DFT results

compound	space group	method	remark	result	experimental value
Ni2Cu2Al	I4/mmm, #139	PET-OMat-S (machine-learned potential)	-	volume 12 Å³/atom	-
TaAsS	P21/c, #14	SevenNet-0 (machine-learned potential)	doubtful: it relaxed to a cell whose proportions differ from the given one's by over 8%	shear modulus (Hill average) 22.53 GPa; Young's modulus (Hill average) 63.25 GPa; Poisson's ratio (Hill average) 0.403; longitudinal speed of sound in a polycrystal 3.940 km/s; transverse speed of sound in a polycrystal 1.585 km/s; elastic Debye temperature 204.8 K	-
TlFeS2	C2/m, #12	PET-OMat-S (machine-learned potential)	not the ground state	volume 23 Å³/atom	volume 23.69 Å³/atom (diffraction)
GaAl3P3N	Pmm2, #25	PET-OMAD-S (machine-learned potential)	-	energy of formation -0.6 eV/atom	-